Simulation summary

[HSE06] WPd4 intermetallic in R-3m, (10-11)-oriented surface, thickness t = 7.1 Å: calculated energy gap = 0.00 eV
[DD-r2SCANH] TeBiCl in Cmc21: calculated energy gap = 2.17 eV; vs observed: TeBiCl (P63mc): band gap = 0.77 eV (an absorption edge that doping may raise slightly, at 5 K, by infrared transmission, on thin flakes)
[MS1] K5H3F2 in C2/m: calculated energy gap = 4.66 eV
[PBEsol] CsCl-type LaAg, (110)-oriented surface, thickness t = 10.6 Å: calculated energy gap = 0.00 eV; vs observed: bulk LaAg (Pm-3m): band gap = 0 eV (a metal, no gap)
[PBEsol] MnCo2Al intermetallic, thin film exposing the (110) face, roughly 10 angstroms thick: calculated energy gap = 0.00 eV
[r2SCAN] titanium ruthenium silicide Ti2RuSi2, thin film exposing the (100) face, around 9 Å in thickness, indices relative to the ordered structure's axes, outermost Ti exchanged for V: calculated energy gap = 0.00 eV
[HSE06] ScNiAl intermetallic in P-62m: calculated energy gap = 0.00 eV
[HSE06] V8Ir intermetallic in I4/mmm, (100)-oriented surface, thickness t = 4.4 Å: calculated energy gap = 0.00 eV
[HSE06] Ag2HgSiSeTe3 in Cm: calculated energy gap = 0.85 eV
[r2SCAN+SOC] ZrTi2C3 in I4/mmm: calculated energy gap = 0.00 eV
[r2SCAN] Cu2HgGeS3Se in Cm, (010)-oriented surface, thickness t = 7.8 Å: calculated energy gap = 1.36 eV
[revTPSS] Rb3AsS4 in I-43m: calculated energy gap = 2.44 eV
[HSE06] Mg4Ag5Bi intermetallic in P4/mmm, (110)-oriented surface, thickness t = 4.8 Å: calculated energy gap = 0.00 eV
[r2SCAN+SOC] Ti2MoAu intermetallic in P4/mmm, (110)-oriented surface, thickness t = 6.8 Å: calculated energy gap = 0.00 eV
[PBEsol] Be2Zn2CdSSe4 in Imm2: calculated energy gap = 1.87 eV
[WC] magnesium lead selenide MgPbSe2 in C2/m: calculated energy gap = 0.97 eV
[PBEsol+DMFT] Sr4TiRuO8 in Cmmm (remark: doubtful: the run may have ended in a false, metastable or unconverged electronic or spin state): calculated energy gap = 0.50 eV
[r2SCAN] VWFe2 intermetallic in P4/mmm, (110)-oriented surface, thickness t = 7.8 Å: calculated energy gap = 0.00 eV
[r2SCAN] Sr4Mg3Zn2 intermetallic, thin film exposing the (110) face, around 8 Å in thickness, indices relative to the ordered structure's axes, outermost Zn exchanged for In: calculated energy gap = 0.00 eV
[HSE06] Mg6AuZn intermetallic in I4/mmm, (100)-oriented surface, thickness t = 6.8 Å: calculated energy gap = 0.00 eV
[PBE0] Sn2Si5C in I-4: calculated energy gap = 1.50 eV
[HSE06] hafnium titanium carbide HfTi2C2 in R-3m: calculated energy gap = 0.00 eV
[HSE06] tantalum niobium oxide Ta2NbO6 in P42/mnm: calculated energy gap = 0.00 eV
[HSE06] LiTaCoAl in F-43m, (110) surface, 16.6 Å film: calculated energy gap = 0.00 eV